First-principles data

| crystal | symmetry | system | theory | volume [Å³ per atom] | experiment |
|---|---|---|---|---|---|
| SiMoN2 | P4/mmm | - | PET-OMAD-S (machine-learned potential) | 9.6 | - |
| rutile SnO2 | P42/mnm | - | LDA | 11.7 | volume = 11.92 Å³/atom (diffraction) |
| CsCl-type CsBr | Pm-3m | - | GGA-PBE | 39.7 | - |
| In2PAs | Pmn2_1 | - | GGA-PBE | 27.9 | - |
| Hf5ZrN6 | P-6m2 | -3% biaxial strain in the (0001) plane | PET-MAD-S 1.6 (machine-learned potential) | 11.0 | - |
| NaCl-type SnSe | - | - | WC | 27.0 | volume = 27.27 Å³/atom (diffraction) |
| In8P3As5 | Pm | ε_biax = -2% in the (001) plane | PET-OMat-S+D3(BJ) (machine-learned potential) | 26.7 | - |
| Pb2GaNbO6 | Amm2 | - | r²SCAN | 12.9 | - |
| LiAsBr4 | C2/m | - | PBE+D3(BJ) | 26.2 | - |
| Al2NP | P3m1 | +1.2% strain applied along the [1-100] axis | PET-OMAD-S (machine-learned potential) | 15.0 | - |
| AuIn4 | Ccce | ε_biax = +1% in the (010) plane | r²SCAN | 25.1 | - |
| antifluorite Rb2S | Fm-3m | at 6 GPa | AM05 | 31.4 | Rb2S (Fm-3m) at ambient pressure: volume = 37.31 Å³/atom (diffraction) |